First-principles data

At the DFT (r2SCAN) level, the ytterbium magnesium nickel hydride YbMgNiH4 in No. 198 shows a formation enthalpy of -0.46 eV/atom.
According to DFT (r2SCAN), the sodium manganese phosphide NaMnP in No. 62 has a formation enthalpy of -0.63 eV/atom.
At the hybrid DFT (HSE06) level, manganese metatitanate-I shows a formation enthalpy of -2.75 eV/atom. Experimentally, it has a formation enthalpy of -1359 kJ/mol, or -2.817 eV/atom (298 K, Kubaschewski's thermochemical tables).
According to r²SCAN+U, the cesium chromium oxide CsCrO2 in No. 43 has a formation enthalpy of -1.84 eV/atom.
At the DFT (r2SCAN) level, PbNiO3 (lead nickelate) in No. 161 shows a formation enthalpy of -1.08 eV/atom.
At the r²SCAN+U level, the iron tantalum oxide Fe3TaO6 in No. 1 shows a formation enthalpy of -2.14 eV/atom.
According to DFT (PBE), the iron aluminum boride Fe2AlB2 in No. 127 has a formation enthalpy of -0.37 eV/atom.
According to DFT (r2SCAN), Cs3 Fe4 O16 P4 in No. 1 has a formation enthalpy of -2.15 eV/atom.
According to DFT (PBE), intermetallic MgPd2Sn in No. 225 has a formation enthalpy of -0.66 eV/atom.
According to r²SCAN+rVV10, intermetallic NiBi2 in No. 57 has a formation enthalpy of 0.04 eV/atom.
According to DFT (r2SCAN), Sc2IrIn in Fm-3m has a formation enthalpy of -0.73 eV/atom.
According to DFT (r2SCAN), Y5P4 in R-3m (no spin) has a formation enthalpy of -1.65 eV/atom.
At the DFT (PBE) level, I (elemental iodine) in No. 152 shows a formation enthalpy of 0.10 eV/atom.
At the PBE0 level, the lead zirconium fluoride Pb3ZrF10 in No. 62 shows a formation enthalpy of -2.98 eV/atom.
According to hybrid DFT (HSE06), the rubidium gold niobium telluride RbAu2NbTe4 in No. 3 (spin-restricted) has a formation enthalpy of -0.44 eV/atom.
According to r²SCAN+rVV10, Ta9Te4 in R-3m has a formation enthalpy of -0.01 eV/atom.
According to DFT (r2SCAN), As1 Cr3 N1 in No. 140 has a formation enthalpy of -0.37 eV/atom.
At the DFT (r2SCAN) level, the radium protactinium oxide RaPa2O6 in No. 123 shows a formation enthalpy of -3.71 eV/atom.
According to DFT (r2SCAN), CmPdAl in No. 189 has a formation enthalpy of -0.80 eV/atom.
According to DFT (r2SCAN), intermetallic Pt2AgAu in No. 166 has a formation enthalpy of -0.03 eV/atom.
According to r²SCAN+rVV10, chalcopyrite AuInS2 has a formation enthalpy of -0.36 eV/atom.
At the DFT (r2SCAN) level, I2 Ni3 O12 in No. 3 shows a formation enthalpy of -0.50 eV/atom.
According to hybrid DFT (HSE06), Cl1 Mo1 O4 Sm1 in No. 12 has a formation enthalpy of -2.57 eV/atom.
According to r²SCAN+U, NaMnP2O7 in C2 has a formation enthalpy of -2.40 eV/atom.
According to r²SCAN+D4, Cl6 O2 P1 Sb1 in No. 12 has a formation enthalpy of -1.27 eV/atom.
At the DFT (r2SCAN) level, zircon-type thorium(IV) silicate shows a formation enthalpy of -3.63 eV/atom. Experimentally, ThSiO4 (I41/amd) has a formation enthalpy of -3.703 eV/atom (powder, 298 K, oxide melt solution calorimetry).
At the DFT (r2SCAN) level, CaUO4 (calcium monouranate) in No. 127 (spin-restricted) shows a formation enthalpy of -3.42 eV/atom. Measurements on CaUO4 (R-3m) find a formation enthalpy of -478.4 kcal/mol (298 K).
At the DFT (r2SCAN) level, intermetallic V2OsIr2Zn in No. 115 shows a formation enthalpy of -0.38 eV/atom.
At the DFT (r2SCAN) level, the lithium copper germanide LiCuGe in No. 63 shows a formation enthalpy of -0.22 eV/atom.
At the DFT (r2SCAN) level, Li5BO4 in Pmmn shows a formation enthalpy of -2.24 eV/atom.
According to DFT (r2SCAN), the rubidium lanthanum oxide RbLaO2 in No. 166 has a formation enthalpy of -2.83 eV/atom.
According to r²SCAN+U, SrMoO3 (strontium molybdenum trioxide) in No. 2 has a formation enthalpy of -2.64 eV/atom. Experimentally, SrMoO3 (Pm-3m) has a formation enthalpy of -306 kcal/mol (298 K).